First-principles data

SrPdAuSi2 (space group F222) | vdW-DF | density of states within about 0.4 eV of the Fermi level 0.434 states/eV per atom
Sc4PSe3 (space group Pm-3m), (111) biaxial strain, ε = -1% | DFT-PBEsol (remark: doubtful) | density of states within about 0.2 eV of the Fermi level 0.458 states/eV per atom
BaSrCuO2Se (space group I4/mmm), (001) biaxial strain, ε = +1% | PET-MAD-S 1.6 (machine-learned potential) (remark: without LO-TO splitting) | top optical phonon 424 cm⁻¹
TaMo5 (space group P2/m) | HSE12s | density of states within about 0.4 eV of the Fermi level 0.404 states/eV per atom
MgS (space group P4_2/mnm) | DFT-PBEsol | volume 23.5 Å³ per atom [experiment: MgS (Fm-3m): volume 17.61 Å³/atom (diffraction)]
Pt2InGa (space group P4/mmm) | hybrid DFT (HSE06) | density of states within about 0.2 eV of the Fermi level 0.322 states/eV per atom
ordered MgPb2S2.5Se0.5 (space group Pmm2) | DFT-PBEsol (remark: without LO-TO splitting) | top optical phonon 297 cm⁻¹
Ti4PdAu (space group Cmmm) | hybrid DFT (HSE06) | energy of formation -0.44 eV per atom